| Crystal | Symmetry | Case | observed | Theory | Remark | Result |
|---|---|---|---|---|---|---|
| Ge3Si3N8 | Pm | +1.5% shear strain between [100] and [010] | - | LDA | - | CBM effective mass 0.39 m_0 |
| FeCoPtNi | Pmmm, no. 47 | applied [010]–[100] shear of +3% | unstrained FeCoPtNi (alloy, Fm-3m): saturation moment per atom 1.452 μB (50 K, isothermal magnetization) | GGA-PBEsol | - | magnetic moment 1.39 μB/atom |
| Al2PAs | R3m, no. 160 | - | - | HSE | - | computed band gap E_g 2.07 eV |
| Si4GeC3 | P-43m, no. 215 | ε_biax = -2% in the (110) plane | - | GGA-PBE | - | near-Fermi-level density of states (DOS, window half-width ≈ 0.2 eV) 0.118 states/eV per atom; mean in-plane normal stress in the tension-positive convention -7.378 GPa |
| CoB | Cmcm, no. 63 | uniaxially strained by +2.4% along [100] | unstrained CoB (Pnma): band gap 0 eV (a metal, no gap) | GGA-PBEsol | - | computed band gap E_g 0.00 eV |
| WMoSe4 | - | sheet, +3.6% uniaxial strain in its plane, at right angles to a shortest lattice vector | - | Stillinger-Weber (force field) | - | energy difference ΔE with respect to the unstrained lattice 13.96 meV/atom; σ_2D (uniaxial, tensile positive) 3.904 N/m |
| Ag3Cu4Al5 | Cmm2, no. 35 | - | - | EAM (force field) | - | V/N 15.8 A^3/atom |
| FeAs | F-43m, no. 216 | - | - | GGA-PBEsol | - | near-Fermi-level density of states (DOS, window half-width ≈ 0.2 eV) 0.840 states/eV per atom; mean Fermi speed 3.423 10⁵ m/s; ΔE relative to P63/mmc 532.9 meV/atom |
| rock-salt ScN | Fm-3m | - | volume 11.46 Å³/atom (diffraction) | GGA-PBEsol | - | V/N 11.2 A^3/atom |
| Sn2SSe3 | C2/m | +1% biaxial strain in the (100) plane | - | PBEsol+D3 | doubtful | CBM effective mass 0.26 m_0 |
| HfSi2C3 | P3m1 | - | - | GGA-PBE | - | CBM effective mass 0.78 m_0 |
| TiSiCSn | P3m1, no. 156 | - | - | GGA-PBEsol | - | magnetic moment 0.00 μB/atom |
| B2NP | P-4m2 | - | - | GGA-PBEsol | without LO-TO splitting | highest-frequency Γ mode without LO–TO splitting 920 cm⁻¹ |
| Ga2Al2AsSb3 | Pm, no. 6 | - | - | GGA-PBEsol | - | V/N 27.4 A^3/atom |
| Sn4As3 | R-3m, no. 166 | +3.6% [1-100] uniaxial strain, lateral dimensions fixed | - | GGA-PBEsol | doubtful | near-Fermi-level density of states (DOS, window half-width ≈ 0.2 eV) 0.382 states/eV per atom |
| SbScSeTe2 | - | 2D sheet | - | GGA-PBE | doubtful | VBM depth below vacuum 4.37 eV |
| Fe3SSe2 | P63/mmc, no. 194 | - | - | GGA-PBE | - | magnetic moment 1.17 μB/atom |
| Ta3V | P2/m | -1.6% biaxial strain in the (001) plane | - | PET-OMAD-S (machine-learned potential) | - | energy difference ΔE with respect to the unstrained lattice 2.911 meV/atom; mean in-plane normal stress in the tension-positive convention -1.838 GPa |
| anatase HfO2 | I41/amd, no. 141 | - | - | r²SCAN | - | CBM effective mass 0.63 m_0 |
| LaPt5 | P6/mmm, no. 191 | uniaxially strained by +0.8% along [1-100] | unstrained LaPt5 (P6/mmm): volume 18.42 Å³/atom (diffraction) | PET-OMAD-S (machine-learned potential) | - | V/N 18.5 A^3/atom |
| AlN | P63/mmc, no. 194 | - | AlN (2H, P63mc): band gap 6.2 eV (direct) | GW (G0W0@PBE) | - | computed band gap E_g 3.05 eV |
| DyPtBi | F-43m | +3.6% biaxial strain in the (001) plane | - | TPSS | - | near-Fermi-level density of states (DOS, window half-width ≈ 0.2 eV) 1.614 states/eV per atom; mean Fermi speed 0.900 10⁵ m/s; spin polarization near E_F -85.73 %; maximum spin magnetic moment on a single atom 4.555 μ_B |
| AlBN2 | P-4m2 | -2% biaxial strain in the (100) plane | - | r²SCAN | doubtful | harmonic average of the effective mass of holes over crystal directions 0.751 m_0 |
| InAl2BP4 | P3m1 | - | - | PET-MAD-S 1.6 (machine-learned potential) | - | E_form -0.30 eV/atom |